First-principles data

UAl3 (Pm-3m)
functional: rVV10
formation energy from the elements: -0.2 eV/atom
expt.: formation enthalpy -105.5 kJ/mol (cubic, 298 K)

ZrGeO4 (I41/a)
functional: vdW-DF-cx
formation energy from the elements: -2.7 eV/atom

scheelite-type calcium molybdate (I4_1/a, #88)
functional: r²SCAN
formation energy from the elements: -2.8 eV/atom
expt.: formation enthalpy -1546 kJ/mol (powellite, tetragonal, 298 K)

sigma-Ta2Al
functional: vdW-DF-cx
formation energy from the elements: -0.2 eV/atom
expt.: formation enthalpy -34.2 kJ/mol, or -0.118 eV/atom (298 K, Knudsen effusion mass spectrometry)

M'-type yttrium tantalate
functional: revPBE
formation energy from the elements: -3.1 eV/atom
expt.: formation enthalpy -2067 kJ/mol (M' monoclinic, powder, 298 K, oxide melt solution calorimetry with literature oxide enthalpies)

EuPd2Si2 (I4/mmm, #139)
functional: rVV10
formation energy from the elements: -0.8 eV/atom

YNiAl (P-62m, #189)
functional: revPBE
formation energy from the elements: -0.6 eV/atom

monoclinic potassium chlorate (P2_1/m, #11)
functional: DFT-LDA
formation energy from the elements: -1.1 eV/atom
expt.: formation enthalpy -397.7 kJ/mol (298.15 K, National Bureau of Standards evaluation of thermochemical measurements)